DFT results

Crystal & Symmetry & System & Functional & Remark & Result & measured \\
\hline
In1 N7 Sc4 Y2 & R3m & - & GGA-PBE & - & electron effective mass m* 0.32 mₑ & - \\
1T-titanium diselenide & - & +0.5% equibiaxial strain in (0001) & vdW-DF-cx & without LO-TO splitting & highest optical phonon frequency at Γ 291 1/cm & - \\
As1 B2 Ga1 N2 & P3m1 & - & GGA-PBE & - & volume per atom 11 Å³/atom & - \\
Ti2P2As3I3 & Cm & - & PBE+D3(BJ) & - & enthalpy of formation -0.3 eV atom⁻¹ & - \\
Nb1 O8 Ti3 & Pmm2 & +1.5% equibiaxial strain in (100) & r2SCAN meta-GGA & - & d$_{max}$ from O to its first coordination shell 2.070 angstrom; strain perpendicular to the (100) plane -1.070 % & - \\
TaMoW2CN3 & P3m1 & - & SevenNet-l3i5 (machine-learned potential) & - & volume per atom 11 Å³/atom & - \\
antimony trisulfide (Sb$_2$S$_3$) & R$\bar{3}$m & - & SevenNet-0+D3(BJ) (machine-learned potential) & - & Hill-averaged shear modulus G$_H$ 13.89 GPa; modulus of elasticity (Hill average) 37.80 GPa; C$_{11}$ 65.59 GPa; C$_{12}$ 37.05 GPa; C$_{13}$ 34.46 GPa; C$_{33}$ 62.77 GPa & - \\
MgTlH3 & Pm-3m & +2% biaxial strain in the (110) plane & HSE06@PBE & - & theoretical bandgap 1.4 eV & - \\
Ge1 O8 Si1 Ti2 & Immm & - & HSE06 hybrid DFT & - & theoretical bandgap 2.8 eV & - \\
Hf3 Se2 Ta1 Te6 & P3m1 & - & r²SCAN+rVV10 & doubtful: it includes the strain energy of another functional's geometry & enthalpy of formation -0.8 eV atom⁻¹ & - \\
NaBiSSe & I41md & -1.5% biaxial strain in the (110) plane & PET-OMAD-S+D3(BJ) (machine-learned potential) & - & volume per atom 23 Å³/atom & - \\
C2 Si1 Ti1 & P6$_3$mc & - & r2SCAN meta-GGA & doubtful: it includes the strain energy of another functional's geometry & enthalpy of formation -0.2 eV atom⁻¹ & - \\
La2FeAlO6 & I4/m & - & BLYP & doubtful: it includes the strain energy of another functional's geometry & enthalpy of formation -2.9 eV atom⁻¹ & - \\
O3 Ti1 V1 & R$\bar{3}$ & -1% equibiaxial strain in (11$\bar{2}$0) & GGA-PBE & - & largest local magnetic moment (spin contribution) 1.546 μ_B; strain-induced change in total energy 1.929 meV/atom; ⟨σ$_∥$⟩ (tension positive) -2.908 GPa & - \\
S1 Se1 Te1 Zn3 & P3m1 & -1.5% equibiaxial strain in (0001) & Stillinger-Weber (force field) & - & volume per atom 24 Å³/atom & - \\
MgZn2O3 & P3m1 & +3% biaxial strain in the (10-10) plane, other dimensions held & HSE06@PBE & - & theoretical direct gap E$_g$,dir 2.772 eV & MgZn2O3 (alloy, P63mc): band gap 3.99 eV (film, optical transmission) \\
Li3AgAuBr5 & Imm2 & - & PBE+D3(BJ) & doubtful & hole effective mass (harmonic mean over directions) 1.467 mₑ & - \\
Fe1 O2 Sr1 & P4/mmm & AFM stacking of FM (110) layers & DFT-LDA & - & largest local magnetic moment (spin contribution) 1.605 μ_B & Fe1 O2 Sr1 (P4/mmm): ordered moment 3.6 μB (for Fe, 10 K, neutron powder diffraction) \\
Ca1 Li2 & Fd$\bar{3}$m & - & MACE-MPA-0 (machine-learned potential) & - & bulk modulus B 12 GPa & - \\
Ge2 Si1 Sn3 & P3m1 & - & r2SCAN meta-GGA & - & density of states N(E) averaged over approximately E$_F$ ± 0.2 eV 0.119 states/eV per atom & - \\
Co1 Ge1 Ni1 Si1 & P2$_1$ & -2.4% strain applied along the [100] axis & PET-OMat-S (machine-learned potential) & - & volume per atom 12 Å³/atom & - \\
Ti2HfCN2 & I4/mmm & - & PET-OMat-S (machine-learned potential) & - & bulk modulus B 253 GPa & - \\
zinc-blende AlAs & F-43m & - & GGA-PBEsol & - & volume per atom 23 Å³/atom & volume 22.67 Å³/atom (diffraction) \\
Ca2OCl2 & Cmmm & - & r2SCAN meta-GGA & - & electron effective mass m* 0.89 mₑ & - \\